Computed values

compound  symmetry  case  method  remark  result  experimental value
L12 TiPd3  Pm-3m  +0.75% biaxial strain in the (111) plane  r2SCAN meta-GGA  -  lowest optical phonon at the zone centre (negative if imaginary) 131.3 cm⁻¹  -
Pb2Mg2S3Se  R-3m  -  AM05  -  calculated smallest direct gap 1.136 eV  -
LuPd2Sn  Fm-3m  -  vdW-DF-cx  -  volume 18.4 Å³ per atom  volume = 18.34 Å³/atom (diffraction)
CuAl2-type Ta2Ni  I4/mcm  -  DFT (PBEsol)  -  volume 15.2 Å³ per atom  volume = 15.69 Å³/atom (diffraction)
hexagonal YAgAl  P-62m  on the lattice of YCuAl  HSE03+SOC  -  density of states within about 0.2 eV of the Fermi level 0.359 states/eV per atom  -
rhombohedral CdSe  R3m  -3% uniaxial strain along [1-100], other dimensions held  DFT (PBEsol)  without LO-TO splitting  top optical phonon 205 cm⁻¹  -
In4N3Sb  Pm  -  HSE06 hybrid DFT  -  calculated band gap 0.00 eV  -
β-WB  Cmcm  +2.4% uniaxial strain along [010]  HISS  -  lowest optical phonon at the zone centre (negative if imaginary) 147.3 cm⁻¹  -